Simulation summary

| Crystal | Space group | Case | experimental value | Theory | Remark | Result |
|---|---|---|---|---|---|---|
| V3Al | Cmcm | - | - | DFT (r2SCAN) | - | formation energy -0.20 eV per atom |
| CrNi₅ | P4/mmm | - | - | DFT (PBEsol) | - | magnetic moment 0.32 μB per atom |
| V3Ru2 | P4/mmm | -2% biaxial strain in the (110) plane | - | SevenNet-0 (machine-learned potential) | - | energy relative to the unstrained cell 8.884 meV/atom; mean in-plane stress, positive in tension -5.273 GPa |
| MoCo2PtSi5 | Cm | - | - | MACE-MPA-0 (machine-learned potential) | - | bulk modulus 175 GPa |
| HfPt₂S₈Sn | P2/m | in the unit cell of HfSnPt₂Se₈ | - | rev-vdW-DF2 | - | hole mass (harmonic mean over directions) 1.262 m_e |
| AgAuMg₂S₄ | Cmmm | - | - | MACE-MPA-0 (machine-learned potential) | - | lowest optical phonon at the zone centre (negative if imaginary) 42.80 cm⁻¹ |
| GaLuO₃ | P6₃/mmc | - | - | DFT (PBEsol) | - | formation energy -2.80 eV per atom |
| α-LiNbO₆W | - | - | - | DFT (r2SCAN) | doubtful | electron effective mass 0.89 electron masses |
| CZr₄ | Pm3̄m | - | - | DFT (r2SCAN) | - | density 6.314 g/cm³; mean distance to the nearest neighbour 2.506 Å; lattice constant a 4.628 Å; mean distance from the C site to its 6 nearest neighbours 2.314 Å |
| FeO₆Rb₂Se₂ | R3̄m | - | - | OFR2 | - | hole mass (harmonic mean over directions) 7.156 m_e; largest spin moment on one atom 3.578 μB |
| Al₂LaPt | Cmcm | - | - | SevenNet-0 (machine-learned potential) | - | lowest optical phonon at the zone centre (negative if imaginary) 50.48 cm⁻¹ |
| CdTa₂ | Fmmm | - | - | DFT (PBEsol) | without LO-TO splitting | highest zone-center phonon 174 cm⁻¹ |
| O₁₁SrTa₄ | P6₃22 | uniaxial [11̄00] strain of +2%, laterally clamped | - | DFT (PBEsol) | - | computed smallest direct gap 3.657 eV |
| Mn₈O | Fm3̄m | - | - | vdW-DF-cx | doubtful | formation energy -0.26 eV per atom |
| As₂Cu₃O₈ | P1̄ | - | - | DFT (PBEsol) | not the ground state | largest spin moment on one atom 0.540 μB |
| LuMg₂O₆Sb | R3 | - | - | WC | - | electron effective mass 0.37 electron masses |
| A15 GeV₃ | - | - | volume = 13.61 Å³/atom (diffraction) | HSE12 | - | volume 13.1 Å³ per atom |
| CoOSc₂ | R3̄m | uniaxial [0001] strain of -3%, laterally clamped | - | hybrid DFT (HSE06) | - | density of states within about 0.2 eV of the Fermi level 0.439 states/eV per atom; mean Fermi velocity 4.700 10⁵ m/s; energy relative to the unstrained cell 10.35 meV/atom; uniaxial stress, positive in tension -8.126 GPa |
| HfSTe₇Zr₃ | P3m1 | biaxially strained by -1.6% in the (0001) plane | - | r2SCAN+D3(BJ) | - | strain normal to the (0001) plane 0.842 % |
| Pt7Ge2Si2 | P3m1 | - | - | DFT (r2SCAN) | - | density 14.34 g/cm³; mean distance to the nearest neighbour 2.466 Å; lattice constant a 3.747 Å; lattice constant c 14.93 Å; mean distance from the Pt site to its first shell of neighbours 2.940 Å |
| Ca₂GeS₃ | C2/c | - | - | HSE03 | - | computed band gap 2.75 eV |
| AlCLi | P6₃/mmc | - | - | DFT (PBEsol) | - | shear modulus (Hill average) 51.66 GPa; Young's modulus (Hill average) 125.7 GPa; elastic constant C11 276.6 GPa; elastic constant C12 149.8 GPa; elastic constant C13 22.45 GPa |
| NbSn₂ | Fddd | pressurized to 4 GPa | NbSn2 (Fddd) at ambient pressure: volume = 22.12 Å³/atom (diffraction) | SevenNet-0 (machine-learned potential) | - | volume 21.8 Å³ per atom |
| naphthalene (C₁₀H₈) | - | - | - | rVV10 | - | bulk modulus 12 GPa |
| SrMg2Ta2O8 | R3m | - | - | SevenNet-l3i5 (machine-learned potential) | - | volume 14.3 Å³ per atom |
| H₈SnSr₂ | C2/m | - | - | hybrid DFT (HSE06) | - | volume 14.7 Å³ per atom |
| AlAu₂Zr | P6₃/mmc | biaxially strained by -1.6% in the (0001) plane | - | SOGGA | - | density of states within about 0.2 eV of the Fermi level 0.520 states/eV per atom; energy relative to the unstrained cell 8.351 meV/atom; mean in-plane stress, positive in tension -4.619 GPa |
| CoFeGa₂Mo₂Re₂ | P4̄m2 | - | - | vdW-DF-cx | - | density of states within about 0.2 eV of the Fermi level 0.655 states/eV per atom; spin polarisation near the Fermi level 19.83 %; largest spin moment on one atom 0.610 μB |
| MoN₂Nb₃ | P3m1 | - | - | hybrid DFT (HSE06) | - | elastic constant C33 443.9 GPa; elastic constant C44 92.16 GPa; Poisson's ratio (Hill average) 0.311; longitudinal speed of sound in a polycrystal 7.042 km/s; transverse speed of sound in a polycrystal 3.687 km/s; elastic Debye temperature 520.5 K |
| BiH₂LuO₂S₂ | Pm | - | - | HLE16 | - | electron effective mass 0.92 electron masses |
| Ge₃Pt₇Si | P6̄m2 | - | - | SevenNet-l3i5 (machine-learned potential) | - | lowest optical phonon at the zone centre (negative if imaginary) -41.85 cm⁻¹ |
| C₁₀H₁₂N₂ | P2₁/c | pressurized to 0.5 GPa | - | r2SCAN+rVV10 | - | hole mass (harmonic mean over directions) 1.794 m_e |